Calculated properties

CaSn2S3 [I4/mmm], uniaxial [100] strain of +1.5% by vdW-DF3-opt2 => E_strained − E_unstrained 1.171 meV/atom, uniaxial stress (+ tensile, − compressive) 1.105 GPa
Pt3Se8 [R-3] by MACE-MPA-0 (machine-learned potential) => ΔE_f -0.2 eV/atom
ordered Sc0.5In0.25Al0.25N [P2/m] by GGA-PBEsol => lowest ω_opt(Γ) (< 0 if imaginary) 147.7 cm^-1, average high-frequency dielectric constant 8.473, directionally averaged lattice thermal conductivity κ_L at 300 K 6.980 W/m-K, isotropic average of the lattice thermal conductivity tensor at 300 K in the absence of isotopic disorder 6.983 W/m-K, direction-averaged n(0) 2.911
SrSnO3 [R-3c] by DD-RSH-CAM => computed band-gap energy 4.7 eV [measured: SrSnO3 (Pnma): band gap 3.9 eV (powder, 295 K, UV-Vis-NIR reflectance)]
Y2Si [Cmcm] by HSE (remark: doubtful: it includes the strain energy of another functional's geometry) => ΔE_f -0.7 eV/atom
Mn2AlGe [I4mm] by r2SCAN+rVV10 (remark: doubtful: the cells may be in different spin or electronic states, so their differences needn't come from the stated change) => ΔE_f 0.0 eV/atom
Ti2CGe MAX phase [P63/mmc], +1.5% biaxial strain in the (10-10) plane, other dimensions held by HSE03 => computed band-gap energy 0.0 eV [measured: unstrained Ti2CGe (P63/mmc): band gap 0 eV (a metal, no gap)]
L12 Mn3Ge [Pm-3m], biaxial ε_∥ = +2%, (001) plane by PET-OMat-S (machine-learned potential) => average volume per atom 12 Å³ per atom